DFT results

* hexagonal La2O2S, structure from r2SCAN relaxation: G0W0 from r²SCAN, plus r²SCAN's shift by spin-orbit coupling calculated energy band gap 4.64 eV
* Li2SO4·H2O (space group P21, #4): r²SCAN+D4 calculated energy band gap 6.57 eV
* CsCdAuS2 (space group Cmme, #67): B3LYP calculated energy band gap 3.25 eV; vs experimental value: CsCdAuS2 (phase not stated): band gap = 3.0 eV
* marcasite-type RuAs2 (space group Pnnm, #58), structure from r2SCAN relaxation: G0W0 from r²SCAN, plus r²SCAN's shift by spin-orbit coupling calculated energy band gap 0.86 eV; vs experimental value: band gap = 0.8 eV
* Pb7Bi4Se13 (space group C2/m): HSE06 hybrid DFT calculated energy band gap 1.05 eV; vs experimental value: band gap = 0.29 eV (monoclinic)
* Na2O2 (space group P-62m, #189): PBE0 calculated energy band gap 4.76 eV
* Sr2SnSe5 (space group P21212, #18): LAK calculated energy band gap 1.52 eV
* FeSi-type OsSi (space group P213, #198), structure from r2SCAN relaxation: QSGW with the vertex calculated energy band gap 0.71 eV; vs experimental value: band gap = 0.34 eV (direct)
* jadarite NaLiHSiB3O8: HSEsol calculated energy band gap 7.16 eV
* forsterite (Mg2SiO4) (space group Pnma, #62), structure from r2SCAN relaxation: mBJ calculated energy band gap 7.41 eV; vs experimental value: band gap = 8.7 eV (forsterite, 300 K, normal-incidence specular reflectance)
* tetradymite-type Sb2Te2Se: RPBE (remark: it relaxed far from the starting structure) calculated energy band gap 0.61 eV; vs experimental value: band gap = 0.34 eV (296 K, optical transmission)
* CsErZnTe3 (space group Cmcm, #63): HSEsol (remark: 4f levels left out) calculated energy band gap 2.01 eV; vs experimental value: band gap = 2.12 eV (approximate value)